Calculated properties

Ta<sub>5</sub>Mo<sub>4</sub> (110) surface in I4/mmm, 6.8 Å film by r²SCAN → E<sub>vac</sub> − E<sub>F</sub> 4.77 eV
MgV<sub>2</sub>Se<sub>4</sub> (010) surface in C2/m, 5.1 Å film by PBEsol → mean nearest-neighbour (NN) spacing 2.410 Å, distance between the top and bottom atomic planes of the slab 4.295 Å, separation of the closest pair of atoms 2.304 Å
ordered Hf<sub>0.625</sub>Zr<sub>0.375</sub>C in P3m1, substitutional W on the Zr site (site 2 of 3), 1 in 9 by TASK → density of states within about 0.4 eV of the Fermi energy 0.250 states/eV per atom
Pb2Sn4S3Se3 in P2/m, (110) surface, 10.8 Å film by r2SCAN+rVV10 → surface energy per unit area 0.42 J/m^2
TaPt6Al in P4/mmm, neutral Al vacancy, 32-atom cell by rVV10 → density of states within about 0.4 eV of the Fermi energy 0.470 states/eV per atom
PbCdSn<sub>2</sub>Se<sub>4</sub> in P2/m by r2SCAN+rVV10 → computed highest occupied to lowest unoccupied eigenvalue gap 0.000 eV
InGa<sub>3</sub>Al<sub>2</sub>Sb<sub>6</sub> in P2 by EV93 → density of states within about 0.4 eV of the Fermi energy 0.375 states/eV per atom
Mn<sub>2</sub>Co<sub>3</sub>PtNi<sub>2</sub> in Cmmm by PBEsol → K<sub>0</sub> 213 GPa
Ta<sub>5</sub>Fe in C2/m by PBEsol → density of states within about 0.4 eV of the Fermi energy 0.842 states/eV per atom, spin polarization near the Fermi level 0.43 %, G<sub>Hill</sub> 78.90 GPa, isotropic Young's modulus in the Voigt–Reuss–Hill (VRH) scheme 211.3 GPa, max. atomic spin moment m<sub>s</sub> 0.334 μ_B, Poisson's ratio ν<sub>H</sub> in the Hill approximation 0.339
TaW<sub>2</sub>S<sub>6</sub> in Cm by r2SCAN+D3(BJ) → cell length a 12.29 Å, lattice parameter b 3.228 Å, length of lattice vector c 9.613 Å
BeZn6S4Te3 in Cm by r²SCAN → cell length a 28.40 Å, lattice parameter b 3.993 Å, length of lattice vector c 5.617 Å
Sn<sub>5</sub>Ge<sub>7</sub> in P2, substitutional Si on the Ge site (site 4 of 4), 1 in 14 by HSE06 → density of states within about 0.4 eV of the Fermi energy 0.035 states/eV per atom
In6GaP7 in P1 by PBEsol → computed largest gap near E<sub>F</sub> 0.700 eV, computed highest occupied to lowest unoccupied eigenvalue gap 0.700 eV
Zn<sub>2</sub>WO<sub>4</sub> (001) surface in C2/c, 6.5 Å film by PBEsol (remark: doubtful: the cells may differ in a second way, such as a distortion that only some of them made, so their differences needn't come from the stated change) → surface energy per unit area 0.81 J/m^2
Ni<sub>2</sub>AuSn<sub>2</sub> in P3m1, neutral Ni-on-Au antisite, 30-atom cell by HSE06 → density of states within about 0.4 eV of the Fermi energy 0.309 states/eV per atom
BaSrBiF2 in I4mm, neutral Ba vacancy, 25-atom cell by BEEF-vdW → density of states within about 0.4 eV of the Fermi energy 0.200 states/eV per atom
SiO<sub>2</sub> in P1, substitutional Cd on the Si site (site 2 of 4), 1 in 8 by r²SCAN → average distance from the dopant site to its 4 nearest neighbors 2.161 Å, relative change in volume per atom -1.866 %
HfNiAl<sub>5</sub> in P4/mmm, substitutional Ti on the Hf site, 1 in 4 by r2SCAN+rVV10 → energy of substitution 0.08 eV
Au<sub>2</sub>CuSn in R3m, substitutional Zn on the Au site (11-fold site), 3.85% Zn by r²SCAN (remark: doubtful) → density of states within about 0.4 eV of the Fermi energy 0.280 states/eV per atom
Nb<sub>7</sub>WCo<sub>16</sub> in P-43m by HSE06 → computed band gap 0.00 eV
HfZr<sub>3</sub>S<sub>7</sub>Se in P3m1 by HSE06+D3(BJ) → computed largest gap near E<sub>F</sub> 1.199 eV, computed highest occupied to lowest unoccupied eigenvalue gap 1.199 eV
Na<sub>2</sub>IrF<sub>6</sub> in P-31m, neutral native Ir interstitial, 27-atom cell by HSE06 → computed largest gap near E<sub>F</sub> 3.363 eV, computed highest occupied to lowest unoccupied eigenvalue gap 3.363 eV, M<sub>tot</sub> per cell 0.000 μ_B, max. atomic spin moment m<sub>s</sub> 0.000 μ_B
Ba<sub>6</sub>PtAs<sub>2</sub> (010) surface in C2/m, 9.2 Å film by PET-MAD-S 1.6 (machine-learned potential) → surface energy per unit area 0.51 J/m^2
CsCoF<sub>3</sub> in P6<sub>3</sub>/mmc by PBEsol → volume 17.2 A^3/atom [expt.: CsCoF3 (R-3m): volume = 16.69 Å³/atom (diffraction)]